Simulation summary

According to the study of a defect (r2SCAN+rVV10, along one configuration coordinate), a Mg substitutional on Ga in defect chalcopyrite Ga2ZnSe4 [I-4] has a defect's Huang-Rhys factor of 23.2 and a room-temperature width of the acceptor's emission band of 0.37 eV. As measured, Nd2O3 (P-3m1) has a band gap of 4.8 eV. At the DFT-HSE06 level, A-type Nd2O3 (remark: 4f levels left out) shows a theoretical band gap of 5.26 eV. At the DFT-r2SCAN level, Au2Ta3N [P4132] shows a net moment of 0.00 μB per atom. According to DFT-r2SCAN, RuMo17N36 [Cm] has an energy of formation of -0.33 eV per atom. According to DFT-HSE06, MgAs2 [I4122] has a theoretical least direct gap of 1.50 eV and a theoretical band gap with spin-orbit coupling of 1.47 eV. According to DFT-r2SCAN, a (001)-oriented surface of In3BiTe2 [I4/mmm] has a work function of 4.32 eV. According to r2SCAN+rVV10, WTaS4 [Pm] has a depth of a free layer's highest filled level below the vacuum's of 6.02 eV, a step in the vacuum level across a free layer of 0.00 eV, a theoretical excess of a free layer's band gap over the crystal's of 0.00 eV, a net moment of a free layer of 0 μB per nm² and an exfoliation energy of 24.4 meV/Å². At the DFT-r2SCAN level, Zr2Ba3S7 [I4/mmm] shows a bulk modulus of 65 GPa. According to derived from HSE06, and from a hydrogen-like model (on r2SCAN's band mass), and from the study of a defect (r2SCAN, against HSE06's band edges), interstitial H in LiNbO3-type SnZnO3 has a formation energy of H⁺ at hydrogen's donor level of 1.26 eV. According to HSE06 with spin-orbit coupling where it matters, over all directions, ScY3O6 [Ia-3] (carriers: electrons) has a mean electron mass of 0.67 electron masses. At the DFT-r2SCAN level, a (11-20)-oriented surface of 4H-ZnS [P63mc] shows a surface energy of 0.52 J/m². According to DFT-r2SCAN, the (10-10) surface of La3CuSiSe7 [P63] has an ionization potential of 5.38 eV. According to DFT-r2SCAN, a (114)-oriented surface of Ga4Pd4La3 [Immm] has a surface energy of 1.02 J/m². Experiment gives Ta2SrO6 (Pnma) a volume of 13.12 Å³/atom (diffraction). According to r2SCAN+rVV10, Ta2SrO6 [Pm-3] has a volume of 13.6 Å³ per atom. According to DFT-r2SCAN, ReTa3 [Fm-3m] has a volume of 16.9 Å³ per atom. According to RPBE, the (301) surface of Pd6Au2Al [P42/mnm] (remark: on (301), with the saddle 0.51 eV below the gas) has a barrier to splitting gaseous O2 in RPBE of 0.00 eV.